Simulation summary

(110)-oriented Rb2KCoH6 surface in Fm-3m, 8.8 Å film
functional: HISS
calculated band-gap energy: 3.7 eV

(11-20)-oriented Pt2Ag surface in P-3m1, 12.4 Å film
functional: GGA-PBEsol
calculated band-gap energy: 0.0 eV

CuAl5 in P4/mmm, (101) surface, 13.6 Å film
functional: HSE
calculated band-gap energy: 0.0 eV

(110)-oriented Ti2Ag5 surface in I4/mmm, 10.2 Å film
functional: r2SCAN+rVV10
calculated band-gap energy: 0.0 eV

Hf4ZrSe10 in C2/m, sheet, 2 layers
functional: GW (G₀W₀@r2SCAN)
calculated band-gap energy: 1.5 eV

(10-10)-oriented ScRuIn surface in P-62m, 4.4 Å film
functional: HSE
calculated band-gap energy: 0.0 eV

ScMnRuSi2 in I-4m2, (100) surface, 7.7 Å film
functional: HSE
calculated band-gap energy: 0.0 eV

FeSi, (110) slab, about 14 Å thick
functional: r²SCAN
calculated band-gap energy: 0.0 eV

(110)-oriented L21 ScAu2Al surface, 6.9 Å film
functional: GGA-PBEsol
calculated band-gap energy: 0.0 eV
lab value: bulk ScAu2Al (Fm-3m): band gap = 0 eV (a metal, no gap)

(100)-oriented Rb2TiCl4Br2 surface in I4/mmm, 7.1 Å film
functional: GW (G₀W₀@r2SCAN)
calculated band-gap energy: 5.5 eV

LiPoO2Br in P21/m, (010) surface, 4.1 Å film
functional: r²SCAN
calculated band-gap energy: 3.2 eV

Ir2Co3 in I4/mmm, (110) surface, 5.6 Å film
functional: HSE
calculated band-gap energy: 0.0 eV

LaAgCu, (110) slab, about 8 Å thick (on the ordered crystal's own axes), with Y for the outermost La
functional: r²SCAN
calculated band-gap energy: 0.0 eV

(110)-oriented Co2Hf3Si4 surface in C2/m, 10.7 Å film
functional: r²SCAN
calculated band-gap energy: 0.0 eV

Rh2CuNiAl2 in Fmm2
functional: HSE
calculated band-gap energy: 0.0 eV

GaPbIO6 in P312
functional: HSEsol
calculated band-gap energy: 3.2 eV